First-principles data

According to PBE, TaInSn2O6 [P4/mmm] has a length of lattice vector a of 4.108 Å, a cell parameter along the c axis of 8.334 Å, a ρ of 7.429 g/cm3 and a ⟨d_NN⟩ of 2.166 Å. According to r2SCAN, TiWTa2Si4 [Pmm2] has a length of lattice vector a of 3.012 Å, a lattice parameter b of 7.881 Å, a cell parameter along the c axis of 5.171 Å, a ρ of 9.551 g/cm3 and a ⟨d_NN⟩ of 2.591 Å. According to PBE, Na4AuCuP2 [C2/m] (+3% biaxial strain in the (100) plane) has a length of lattice vector a of 6.805 Å, a lattice parameter b of 8.993 Å, a cell parameter along the c axis of 5.672 Å, a ρ of 3.966 g/cm3, a ⟨d_NN⟩ of 2.646 Å and a shortest center-to-vertex distance in the P coordination polyhedron of 2.244 Å. At the PBEsol level, NbHf [C2/m] shows a length of lattice vector a of 20.23 Å, a lattice parameter b of 2.934 Å, a cell parameter along the c axis of 5.328 Å, a ρ of 11.53 g/cm3, a ⟨d_NN⟩ of 2.848 Å and a conventional unit-cell parameter β of 98.34 deg. At the PBEsol level, ordered In0.25Al0.75N [P3m1] (-1% (0001) biaxial strain) shows a length of lattice vector a of 3.175 Å, a cell parameter along the c axis of 10.52 Å, a ρ of 4.552 g/cm3, a ⟨d_NN⟩ of 1.910 Å, a shortest center-to-vertex distance in the In coordination polyhedron of 2.062 Å and a longest In bond length in the first coordination shell of 2.179 Å. At the PBE level, ZrHfIn2Si2 [P-3m1] (at 8 gigapascals) shows a length of lattice vector a of 4.694 Å, a cell parameter along the c axis of 5.713 Å, a ρ of 8.461 g/cm3, a ⟨d_NN⟩ of 2.759 Å, a shortest center-to-vertex distance in the Si coordination polyhedron of 2.711 Å and a longest Si bond length in the first coordination shell of 3.080 Å. According to PBE, Ga3InN2As2 [Pm] has a length of lattice vector a of 6.169 Å, a lattice parameter b of 3.708 Å, a cell parameter along the c axis of 6.461 Å, a ρ of 5.639 g/cm3, a ⟨d_NN⟩ of 2.125 Å and a conventional unit-cell parameter β of 90.02 deg. According to PBE+U, MnV2SnO6 [P21/m] has a length of lattice vector a of 5.233 Å, a lattice parameter b of 7.805 Å, a cell parameter along the c axis of 5.418 Å and a conventional unit-cell parameter β of 90.20 deg. According to PBE, Ni2CoFe [Pmm2] (ε_[001] = +0.5%, uniaxial) has a length of lattice vector a of 2.504 Å, a lattice parameter b of 3.505 Å, a cell parameter along the c axis of 5.102 Å, a ρ of 8.610 g/cm3, a ⟨d_NN⟩ of 2.485 Å and a shortest center-to-vertex distance in the Ni coordination polyhedron of 2.471 Å. According to r2SCAN, Al10WNb [R-3] (ε_[0001] = +1%, uniaxial) has a length of lattice vector a of 4.935 Å, a cell parameter along the c axis of 26.61 Å, a ρ of 4.851 g/cm3, a ⟨d_NN⟩ of 2.724 Å, a shortest center-to-vertex distance in the Al coordination polyhedron of 2.715 Å and a longest Al bond length in the first coordination shell of 2.904 Å. According to PBEsol, ZnYPO [R-3m] (-1.6% (10-10) biaxial strain) has a length of lattice vector a of 3.865 Å, a cell parameter along the c axis of 29.51 Å, a ρ of 5.325 g/cm3, a ⟨d_NN⟩ of 2.280 Å, a shortest center-to-vertex distance in the Y coordination polyhedron of 2.219 Å and a longest Y bond length in the first coordination shell of 2.296 Å. Experiment gives unstrained ZnYPO (R-3m) a = 3.883 Å. At the r2SCAN level, tantalum nitride [I4_1md] (+1% (001) biaxial strain) shows a length of lattice vector a of 2.935 Å, a cell parameter along the c axis of 10.21 Å, a ρ of 14.73 g/cm3, a ⟨d_NN⟩ of 2.236 Å, a shortest center-to-vertex distance in the N coordination polyhedron of 2.236 Å and a longest N bond length in the first coordination shell of 2.262 Å. Experiment gives unstrained TaN (hexagonal, P-62m) a density of 14.36 g/cm³ (theoretical (X-ray) density). According to LDA, layered MnLi2O3 [C2/m] (ε_[010] = -0.8%, uniaxial) has a length of lattice vector a of 4.841 Å, a lattice parameter b of 8.289 Å, a cell parameter along the c axis of 4.914 Å, a ρ of 4.174 g/cm3, a ⟨d_NN⟩ of 1.912 Å and a shortest center-to-vertex distance in the O coordination polyhedron of 1.871 Å. Measurements on MnLi2O3 (C2/m) find a = 4.938, b = 8.542, c = 5.032 Å (synchrotron powder XRD, on the paper's own axes). Measurements on unstrained MnLi2O3 (monoclinic, C2/m) find a density of 3.9 g/cm³. According to PBE, Ge3SSeTe [Cm] (ε_[001] = +0.8%, uniaxial) has a length of lattice vector a of 17.66 Å, a lattice parameter b of 3.999 Å, a cell parameter along the c axis of 4.312 Å, a ρ of 5.035 g/cm3, a ⟨d_NN⟩ of 2.614 Å and a shortest center-to-vertex distance in the S coordination polyhedron of 2.488 Å. According to rVV10, AlB3N4 [Imm2] (at 3 GPa) has a length of lattice vector a of 2.643 Å, a lattice parameter b of 12.32 Å, a cell parameter along the c axis of 4.711 Å, a ρ of 2.499 g/cm3 and a ⟨d_NN⟩ of 1.501 Å. According to r2SCAN+rVV10, SnMgS2 [P4/nmm] (at 2 gigapascals) has a length of lattice vector a of 4.870 Å, a cell parameter along the c axis of 7.994 Å, a ρ of 3.628 g/cm3 and a ⟨d_NN⟩ of 2.567 Å. At the PBE level, Ni2FeMn [P4/mmm] shows a length of lattice vector a of 3.575 Å, a cell parameter along the c axis of 3.573 Å, a ρ of 8.298 g/cm3 and a ⟨d_NN⟩ of 2.527 Å. According to PBEsol, TiSi2O6 [C2] has a length of lattice vector a of 9.401 Å, a lattice parameter b of 4.943 Å, a cell parameter along the c axis of 5.670 Å, a ρ of 2.522 g/cm3, a ⟨d_NN⟩ of 1.654 Å and a conventional unit-cell parameter β of 91.39 deg. At the PBEsol level, GaMn3 [Pm-3n] shows a length of lattice vector a of 4.479 Å, a ρ of 8.666 g/cm3, a ⟨d_NN⟩ of 2.306 Å, a shortest center-to-vertex distance in the Ga coordination polyhedron of 2.504 Å and a longest Ga bond length in the first coordination shell of 2.504 Å. Experimentally, GaMn3 (tetragonal, I4/mmm) has a density of 7184 kg/m³ (300 K, from X-ray cell). At the PBEsol level, rock-salt TaC [Fm-3m] shows a length of lattice vector a of 4.443 Å, a ρ of 14.61 g/cm3, a ⟨d_NN⟩ of 2.222 Å, a shortest center-to-vertex distance in the C coordination polyhedron of 2.222 Å and a longest C bond length in the first coordination shell of 2.222 Å. As measured, it has a = 4.456 Å and a density of 14.5 g/cm³ (cubic, 293 K). At the PBEsol level, alpha-lithium aluminate [R-3m] (+0.5% (0001) biaxial strain) shows a length of lattice vector a of 2.817 Å, a cell parameter along the c axis of 14.17 Å, a ρ of 3.372 g/cm3, a ⟨d_NN⟩ of 1.967 Å, a shortest center-to-vertex distance in the Li coordination polyhedron of 2.108 Å and a longest Li bond length in the first coordination shell of 2.108 Å. Experiment gives unstrained LiAlO2 (α, NaHF2 type, R-3m) a = 2.801, c = 14.214 Å. Experiment gives unstrained LiAlO2 (α, R-3m) a density of 3.41 g/cm³. According to PBE, RuTaO4 [P2_1/c] has a length of lattice vector a of 4.990 Å, a lattice parameter b of 4.995 Å, a cell parameter along the c axis of 5.018 Å, a ρ of 9.190 g/cm3, a ⟨d_NN⟩ of 2.025 Å and a conventional unit-cell parameter β of 90.99 deg. According to rev-vdW-DF2, ScInAsCl [R3m] (at 8 gigapascals) has a length of lattice vector a of 3.682 Å, a cell parameter along the c axis of 23.92 Å, a ρ of 4.792 g/cm3, a ⟨d_NN⟩ of 2.528 Å, a shortest center-to-vertex distance in the As coordination polyhedron of 2.547 Å and a longest As bond length in the first coordination shell of 2.547 Å. At the PBE level, Al2AgTi [P4/mmm] (at 3 gigapascals) shows a length of lattice vector a of 4.085 Å, a cell parameter along the c axis of 3.797 Å, a ρ of 5.495 g/cm3, a ⟨d_NN⟩ of 2.789 Å, a shortest center-to-vertex distance in the Ti coordination polyhedron of 2.789 Å and a longest Ti bond length in the first coordination shell of 2.889 Å. At the PBEsol level, a sheet of hafnium disulfide shows a length of lattice vector a of 3.600 Å, a ⟨d_NN⟩ of 2.534 Å and a vertical height h between the lowest and highest atoms of 2.898 Å. According to r2SCAN+rVV10, PbCdO2 [P4mm] (at 1 gigapascals) has a length of lattice vector a of 4.218 Å, a cell parameter along the c axis of 3.773 Å, a ρ of 8.695 g/cm3, a ⟨d_NN⟩ of 2.249 Å and a mean distance d_avg of the 4 nearest atoms from the Pb site of 2.383 Å. At the PBE level, FeNbB [P-62m] shows a length of lattice vector a of 5.978 Å, a cell parameter along the c axis of 3.196 Å, a ρ of 8.035 g/cm3 and a ⟨d_NN⟩ of 2.273 Å. When it is measured, a = 6.015, c = 3.222 Å (ZrNiAl type (ordered Fe2P), X-ray diffraction). According to PBE, Ti2ZrPb3O9 [P4mm] has a length of lattice vector a of 3.919 Å, a cell parameter along the c axis of 13.99 Å, a ρ of 7.360 g/cm3 and a ⟨d_NN⟩ of 2.035 Å. According to PBEsol, CdHgSTe [P3m1] has a length of lattice vector a of 4.364 Å, a cell parameter along the c axis of 7.173 Å, a ρ of 6.634 g/cm3, a ⟨d_NN⟩ of 2.615 Å, a shortest center-to-vertex distance in the S coordination polyhedron of 2.544 Å and a longest S bond length in the first coordination shell of 2.604 Å. At the r2SCAN level, SnTiPbSrO6 [Pmmm] (at 2.5 gigapascals) shows a length of lattice vector a of 3.997 Å, a lattice parameter b of 5.617 Å, a cell parameter along the c axis of 5.633 Å, a ρ of 7.318 g/cm3, a ⟨d_NN⟩ of 2.132 Å and a mean distance d_avg of the 12 nearest atoms from the Pb site of 2.828 Å. According to PBE, BiTaSc2N4 [P-6m2] (ε_[1-100] = +1.5%, uniaxial) has a length of lattice vector a of 3.221 Å, a cell parameter along the c axis of 11.20 Å, a ρ of 8.929 g/cm3, a ⟨d_NN⟩ of 2.262 Å, a shortest center-to-vertex distance in the Ta coordination polyhedron of 2.246 Å and a longest Ta bond length in the first coordination shell of 2.280 Å. According to PBE, Hg2AuPtGe2 [R-3m] has a length of lattice vector a of 4.347 Å, a ρ of 11.67 g/cm3 and a ⟨d_NN⟩ of 2.730 Å.